DFT results

- PtRu2GaAl2 (space group Cmmm): PBE atomic volume 13.9 Å^3/atom
- CaNi2Si2 (space group I4/mmm): MACE-MPA-0 (machine-learned potential) atomic volume 15.5 Å^3/atom
- MgGeO3 (space group C2/m): MACE-MPA-0 (machine-learned potential) atomic volume 11.0 Å^3/atom; vs experiment: MgGeO3 (C2/c): volume 10.88 Å³/atom (293 K, diffraction)
- Ti3NbAl2C2 (space group P3m1), neutral V_Ti (site 2 of 3), 32-atom cell, from the pure elements: PET-OMat-S (machine-learned potential) formation energy E_f 5.10 eV
- stishovite (SiO2): BKS (force field) atomic volume 7.6 Å^3/atom; vs experiment: volume 7.77 Å³/atom (300 K, diffraction)
- Cs2SnBrI5 (space group I4mm), neutral Sn_i, 36-atom cell, from the pure elements: PBEsol (remark: doubtful) formation energy E_f -0.42 eV
- Al2O3 (space group R-3), (11-20) surface, 7.3 Å film: PBE E_surf 1.62 J/m²; vs experiment: Al2O3 (phase not stated): mean surface energy 0.905 J/m² (polycrystal)
- W3MoSi8 (space group Cmmm), (0 1 0) surface, 3.9 Å film: PBE E_surf 2.36 J/m²
- CdZnSSe (space group Pmm2), neutral Zn_Cd, under +0.75% of biaxial strain in the (100) plane ({100} on the underlying tetragonal axes), 32-atom cell, from the pure elements: revPBE+D3(BJ) (remark: doubtful: it includes the strain energy of another functional's geometry) formation energy E_f -0.33 eV
- In5AlAs6 (space group P3m1), Pb substituting for In (site 1 of 5), 1 in 15: rev-vdW-DF2 (remark: doubtful) M_tot per cell 0.356 Bohr magnetons, maximum spin magnetic moment on a single atom 0.039 Bohr magnetons
- B2PSb (space group P3m1), (11-20) surface, 3.5 Å film: HSE03 calculated min. direct gap 1.371 eV
- TaNbMoWAs8 (space group Cm): LDA (remark: doubtful: it includes the strain energy of another functional's geometry) energy of mixing ΔE_mix (reference states: TaNbW2As8 and TaNbMo2As8, both in space group Cm) -0.593 meV atom⁻¹